DFT results

## 3R-molybdenum(IV) telluride
rVV10 results
remark: without LO-TO splitting
highest phonon wavenumber at q = 0 (without LO–TO splitting): 269 cm⁻¹
observed: MoTe2 (P63/mmc): highest zone-centre phonon 290 cm⁻¹ (micro-Raman)

## Mg₃Ni₂Cu [Cmmm]
DFT-HSE06 results
remark: without LO-TO splitting
highest phonon wavenumber at q = 0 (without LO–TO splitting): 296 cm⁻¹

## NbPd2Al [P4/mmm], at 2 GPa
HISS results
remark: without LO-TO splitting
highest phonon wavenumber at q = 0 (without LO–TO splitting): 314 cm⁻¹

## Na₂PbI₄ [Cmmm], (001) biaxial strain, ε∥ = +2.4%, ε⊥ = 0
DFT-PBEsol results
remark: without LO-TO splitting
highest phonon wavenumber at q = 0 (without LO–TO splitting): 150 cm⁻¹

## Pb2Ge2STe3 [R3m], +2.4% biaxial strain in the (0001) plane
DFT-r2SCAN results
remark: without LO-TO splitting
highest phonon wavenumber at q = 0 (without LO–TO splitting): 194 cm⁻¹

## PbCrF₆ [R3̄], constrained to the PbMoF₆ lattice
SevenNet-0 (machine-learned potential) results
remark: without LO-TO splitting
highest phonon wavenumber at q = 0 (without LO–TO splitting): 416 cm⁻¹

## Au₂ZnGeS₃Te [Cm]
DFT-PBEsol results
remark: without LO-TO splitting
highest phonon wavenumber at q = 0 (without LO–TO splitting): 345 cm⁻¹

## PbSi₃CGe₃ [Pmm2], (100) biaxial strain, ε∥ = +3.6%, ε⊥ = 0
PET-MAD-S 1.6 (machine-learned potential) results
remark: without LO-TO splitting
highest phonon wavenumber at q = 0 (without LO–TO splitting): 684 cm⁻¹

## TiGeO₄ [Cmmm], -0.75% strain applied along the [001] axis
DFT-r2SCAN results
remark: without LO-TO splitting
highest phonon wavenumber at q = 0 (without LO–TO splitting): 828 cm⁻¹

## Ga₂AlNP₂ [Imm2], under 8 GPa
DFT-PBEsol results
remark: without LO-TO splitting
highest phonon wavenumber at q = 0 (without LO–TO splitting): 609 cm⁻¹

## In₂S₃ (indium sulphide) [Fddd]
DFT-PBEsol results
remark: without LO-TO splitting
highest phonon wavenumber at q = 0 (without LO–TO splitting): 300 cm⁻¹
observed: In2S3 (beta, I41/amd): highest zone-centre phonon 368 cm⁻¹ (300 K, Raman)

## TiRhAl₄ [Cmmm]
SevenNet-l3i5 (machine-learned potential) results
remark: without LO-TO splitting
highest phonon wavenumber at q = 0 (without LO–TO splitting): 373 cm⁻¹